Computed values

Formula	Symmetry	System	Functional	Remark	Result	measured
LaAuZn2	R3m, rhombohedral	-	r2SCAN	-	phonon contribution to the basal-plane electrical resistivity at 300 K 65.50 micro-ohm cm; phonon resistivity ρph parallel to c at T = 300 K 261.7 micro-ohm cm; electron-phonon coupling parameter 1.730; electronic MFP λe (T = 300 K) 1.926 nm	-
NbCu2	P6/mmm, hexagonal	at the lattice parameters of NbAu2	PBEsol	doubtful	phonon contribution to the basal-plane electrical resistivity at 300 K 78.99 micro-ohm cm	-
BaPdSb	P-6m2, hexagonal	-	r2SCAN	-	ΔEf -1.03 eV atom⁻¹	-
BaPtInSn2	Imm2, orthorhombic	-0.8% equibiaxial strain in (001)	PET-OMAD-S (machine-learned potential)	without LO-TO splitting	maximum zone-center phonon frequency (no LO-TO splitting) 175 cm^-1	-
Cd5Mn3Se4Te4	R3m	-	PBEsol	not the ground state	calculated bandgap energy 0.00 eV	-
ceria (cerium(IV) oxide)	Fm-3m, cubic	ε_[001] = +0.75%, uniaxial	PBEsol	without LO-TO splitting	maximum zone-center phonon frequency (no LO-TO splitting) 437 cm^-1	unstrained CeO2 (fluorite, Fm-3m): highest zone-centre phonon 465 cm⁻¹
AgHg2InSe3S	Cm, monoclinic	-	PBEsol	-	ΔEf -0.30 eV atom⁻¹	-
Sc2Ta3TiFe6	I4mm, tetragonal	-	PET-OMat-S (machine-learned potential)	-	ΔEf -0.25 eV atom⁻¹	-
wolframite-type MgMoO4	P2/c	-3.6% biaxial strain in the (001) plane, other dimensions held	r2SCAN	without LO-TO splitting	maximum zone-center phonon frequency (no LO-TO splitting) 952 cm^-1	-
PbSi4C5	I-4m2	-	mBJ	-	conduction-band effective mass 0.36 mₑ	-
NiAl2S4	C2/m	on the lattice of NiGa2S4	PBEsol+DMFT	-	calculated bandgap energy 1.88 eV	-
half-Heusler MgAuSn	F-43m, cubic	-	r2SCAN	-	average volume per atom 22.3 Å3/atom	volume 21.95 Å³/atom (diffraction)